Simulation summary

Fe2OTe (P21/m) was studied in PBE, where its total magnetic moment per atom equals 0.2 μ_B/atom.
WSSe (P-3m1) was studied in optB88-vdW, where its theoretical band-gap energy equals 0.9 eV. In experiments on WSSe (P3m1), the optical gap is 1.84 eV (film, 1 layer, photoluminescence band centre).
SnF2 (Fm-3m) was studied in LDA (remark: without LO-TO splitting), where its highest optical phonon frequency at Γ equals 236 1/cm.
Within LDA, W is found to have a density of states within about 0.2 eV of the Fermi energy of 0.469 states/eV per atom and a Fermi-surface average of vF of 8.260 10⁵ m/s.
SnSSe (P6_3mc) was studied in PBE+D3(BJ), where its a equals 3.750 Å, its c equals 11.92 Å, its density ρ equals 5.257 g cm⁻³ and its mean distance to the closest neighbouring atom equals 2.643 Å.
Within PBE, magnesium scandium aluminum oxide (MgScAlO4) (R3m) (+1.5% biaxial (0001) strain at constant perpendicular cell length) is found to have an E_strain of 5.473 meV per atom and a mean in-plane normal stress in the tension-positive convention of 5.400 GPa.
BaPtGe (P-6m2) was studied in PBEsol (remark: doubtful), where its Fermi-surface average of vF equals 3.508 10⁵ m/s.
AlIn2P2As (Imm2) (ε_[010] = -3%, uniaxial) was studied in PBEsol (remark: doubtful), where its relative permittivity εr (electronic contribution, averaged over directions) equals 10.83 and its n_avg (long-wavelength limit, mean over directions) equals 3.291.
Within PBEsol, silver manganese arsenide (Ag7MnAs4) (P-42m) (at p = 1 GPa) is found to have a theoretical band-gap energy of 0.0 eV.
Within PBE, niobium nitride (NbN) (Fm-3m) is found to have a density of states within about 0.2 eV of the Fermi energy of 0.501 states/eV per atom, a Hill shear modulus of 124.6 GPa, a Hill-averaged Young's modulus of 329.5 GPa, a C12 of 141.5 GPa, a C44 of 74.54 GPa and a transverse acoustic velocity vT in polycrystalline form of 3.891 km/s. Experiment gives it a shear modulus of 165 GPa (Voigt average of elastic constants measured by neutron scattering), a Young's modulus of 400 GPa (sound velocity), a C12 of 134 GPa (295 K, neutron scattering) and a C44 of 117 GPa (295 K, neutron scattering). Experiment gives NbN (hexagonal epsilon-NbN, P63/mmc) a transverse speed of sound of 4.91 km/s (ceramic, 300 K, ultrasonic interferometry).
Ca3SiSe (Imma) was studied in mBJ, where its theoretical band-gap energy equals 0.8 eV.
Ni2Pd2GeSi3 (Pm) (+1.5% (010) biaxial strain) was studied in r2SCAN, where its theoretical band-gap energy equals 0.0 eV.
CuAlTi2O6 (R3) (+1.2% biaxial strain in the (0001) plane) was studied in PBEsol, where its minimum optical phonon frequency ω_min at the Γ point (imaginary modes negative) equals 78.55 1/cm.
Ti3VAl2C2 (P3m1) (+2% biaxial strain in the (0001) plane, other dimensions held) was studied in r2SCAN (remark: doubtful: the average over energy may be far from the value at the Fermi level itself, and can even change the other way), where its density of states within about 0.2 eV of the Fermi energy equals 0.436 states/eV per atom.
Within r2SCAN, lithium manganese chloride (Li6MnCl8) (Fm-3m) is found to have a largest local spin magnetic moment μ_spin of 4.511 μB.
HfGe2SiO8 (C2) was studied in PBEsol, where its formation energy equals -2.3 eV atom⁻¹.
Within PBEsol, La2CsCAs (P4mm) (in the CsY2CAs lattice) is found to have a density of states within about 0.2 eV of the Fermi energy of 0.589 states/eV per atom.
FeCoPdAu intermetallic (Pmmm) was studied in revPBE, where its total magnetic moment per atom equals 1.3 μ_B/atom.
Within LDA, a two-dimensional (2D) nanosheet of Ti2SSe3 (in-plane uniaxial ε = +1.5%, ⊥ shortest lattice translation) is found to have an E_strain of 1.160 meV per atom and a 2D uniaxial stress σ (positive in tension) of 1.016 N/m.
lithium zinc phosphide (LiZnP) (F-43m) was studied in GW (G₀W₀@PBEsol), where its theoretical Eg^dir equals 2.409 eV.
niobium tungsten molybdenum sulfide (Nb2WMoS8) (Pmm2) was studied in r2SCAN (remark: doubtful: it includes the strain energy of another functional's geometry), where its formation energy equals -1.1 eV atom⁻¹.
Within PBEsol, galena (PbS) (at p = 4 GPa) is found to have an a of 5.787 Å, a density ρ of 8.199 g cm⁻³, a mean distance to the closest neighbouring atom of 2.894 Å, a shortest Pb nearest-neighbour distance of 2.894 Å, a longest Pb bond length in the first coordination shell of 2.894 Å and a volumetric change of -5.718 %. Experiment gives PbS (Fm-3m) at ambient pressure a = 5.94 Å (295 K, synchrotron X-ray powder diffraction). Experiment gives PbS (cubic, Fm-3m) at ambient pressure a density of 7.6 g/cm³ (298 K).
A two-dimensional (2D) nanosheet of SnTiTeSSe2 (+2% in-plane biaxial strain) was studied in rSCAN, where its ionization potential equals 5.9 eV.
wurtzite CdSe (P63mc) (+1.6% biaxial strain in the (11-20) plane) was studied in PET-OMAD-S (machine-learned potential) (remark: without LO-TO splitting), where its highest optical phonon frequency at Γ equals 177 1/cm.
Sr2Mn2O5 (Pbam) (+0.75% biaxial strain in the (010) plane) was studied in r2SCAN (remark: not the ground state), where its longest O bond length in the first coordination shell equals 2.028 Å and its lattice strain perpendicular to the (010) planes equals -0.671 %.
WSeTe (P-6m2) (+1.5% biaxial strain in the (0001) plane) was studied in LDA (remark: doubtful), where its relative permittivity εr (electronic contribution, averaged over directions) equals 15.18 and its n_avg (long-wavelength limit, mean over directions) equals 3.896.
cubic BaZrO3 (Pm-3m) (started as R3m) was studied in PBEsol, where its cell volume per atom equals 15 Å3/atom. Measurements on BaZrO3 (Pm-3m) find a volume of 14.73 Å³/atom (diffraction).
2H-Ag was studied in PBE, where its density of states within about 0.2 eV of the Fermi energy equals 0.283 states/eV per atom, its Fermi-surface average of vF equals 13.52 10⁵ m/s, its direction-averaged Drude plasma frequency equals 8.932 eV, its intraband plasma frequency ωp (E ∥ ab) equals 8.959 eV, its c-axis Drude plasma frequency equals 8.876 eV and its directionally averaged resistivity–mean free path product equals 8.623 10⁻¹⁶ Ω m². As measured, Ag (Fm-3m) has a plasma energy of 9.2 eV (optical constants), a plasma energy of 9.01 eV (Drude fit by eye to infrared optical constants) and a plasma energy of 9.2 eV (Drude plasma energy).
Within SCAN, CsCl-type CsI is found to have a reciprocal of the direction-averaged inverse hole effective mass of 0.996 m₀.
SnSi2 (Fm-3m) (at 3 GPa) was studied in GFN1-xTB (tight binding), where its relative enthalpy ΔH vs. the Imma polymorph equals 744.1 meV per atom.
Within PBEsol, HfRuPdSi2 (I-4m2) (on the lattice of HfRuNiSi2) is found to have a ρ0λ along c of 8.026 10⁻¹⁶ Ω m².
TiSi2C3 (I-4m2) was studied in PET-OMat-S (machine-learned potential), where its minimum optical phonon frequency ω_min at the Γ point (imaginary modes negative) equals 198.0 1/cm.